Measurements on unstrained Ge (4-layer polytype, P63/mmc) find a highest zone-centre phonon of 299 cm⁻¹ (powder, Raman). Tersoff (force field) predicts that hexagonal-diamond Ge (space group P63/mmc) (under biaxial strain of +2.4% in the (0001) plane) (remark: without LO-TO splitting) has a highest zone-center phonon of 322 cm-1.

PET-OMat-S (machine-learned potential) gives Os4AlGaO8 (space group F-43m) (remark: without LO-TO splitting) a highest zone-center phonon of 589 cm-1.

PET-MAD-S 1.6 (machine-learned potential) gives Ta2NbWO8 (space group P2/m) (remark: without LO-TO splitting) a highest zone-center phonon of 715 cm-1.

RPBE gives YN (space group Fm-3m) (on the lattice of InN) (remark: without LO-TO splitting) a highest zone-center phonon of 251 cm-1.